Calculated properties

At the MACE-MPA-0 (machine-learned potential) level, Cu₃Sr₂Ge [R3̄m] shows a lowest zone-center optical phonon frequency (negative if imaginary) of -64.18 cm⁻¹. According to RPA@r²SCAN, TaZrB₄ [Immm] has a formation energy per atom of -0.87 eV per atom. According to GGA-PBEsol, Mo₂TiSi₂C₅ [R3m] (+2% (0001) biaxial strain) has a D(E) averaged from about 0.2 eV below to about 0.2 eV above EF of 0.407 states/eV per atom, a ΔE vs. the undeformed cell of 10.30 meV per atom and an average in-plane normal stress (+ tensile, − compressive) of 6.891 GPa. At the GGA-PBEsol level, Rh₂W [Cmcm] shows an elastic-constant Debye temperature TD of 444.6 K. When AlN (F-43m) is measured, the highest zone-centre phonon is 646 cm⁻¹ (film, infrared spectroscopic ellipsometry). At the r²SCAN level, 3C-aluminum nitride (under uniaxial strain of -1% in the [110] direction) (remark: without LO-TO splitting) shows a maximum zone-center phonon frequency (no LO-TO splitting) of 672 cm⁻¹. At the GGA-PBEsol level, Zn₄CuIrSi₂ [P6̄m2] (remark: doubtful) shows a room-temperature resistivity of 23.1 μΩ cm. At the PBEsol+D3(BJ) level, Cs2KRbSe2 [P-4m2] shows a formation energy per atom of -1.10 eV per atom. According to HSE, LaCsO₂ [P6₃/mmc] (cell parameters taken from FrLaO₂) has a calculated Eg (direct) of 4.231 eV. According to r²SCAN, Al2SSe2 [Imm2] has a K0 of 33 GPa. According to MACE-MPA-0+D3(BJ) (machine-learned potential), Mo₂YLaN₆ [Pm] has an average volume per atom of 15.6 Å³/atom. When unstrained Hf2Ge (I4/mcm) is measured, the band gap is 0 eV (metallic, no gap). According to LDA, Hf₂Ge [I4/mcm] (+1% strain along [110], no Poisson relaxation) has a calculated band gap Eg of 0.00 eV. According to HSE, CdCuKS₂ [Cmme] has an average volume per atom of 25.3 Å³/atom.